According to LAK, hexagonal Na1 P1 Sr1 (P-62m, No. 189) has an average volume per atom of 25 Å3/atom. According to r2SCAN+rVV10, rhombohedral C1 F2 Sc2 (R-3m, No. 166) has a calculated minimum direct energy gap of 1.71 eV. At the HSE06 level, LiBO2 (P21/c) shows a calculated minimum direct energy gap of 7.43 eV. Experimentally, it has an optical gap of 7.56 eV (vacuum-UV transmission cutoff). According to HSE06, orthorhombic Co2 O5 Sr2 (Amm2, No. 38) has a HSE06 band gap of 2.61 eV. According to HSE06, orthorhombic As1 At3 Ra3 (Pmmm, No. 47) has a calculated minimum direct energy gap of 1.77 eV. At the r2SCAN level, Sr2CoIrO6 (I4/m) shows an average volume per atom of 12 Å3/atom. At the r2SCAN+rVV10 level, orthorhombic Br2 Cs3 O1 Rb1 (Immm, No. 71) shows a calculated minimum direct energy gap of 0.84 eV. According to G₀W₀@r2SCAN, orthorhombic N1 O2 Si1 (Cmc2_1, No. 36) has a lowest direct Eg^QP (G0W0 from r2SCAN) of 10.08 eV and a smallest vertical gap minus band gap by single-shot GW on r2SCAN orbitals of 0.06 eV.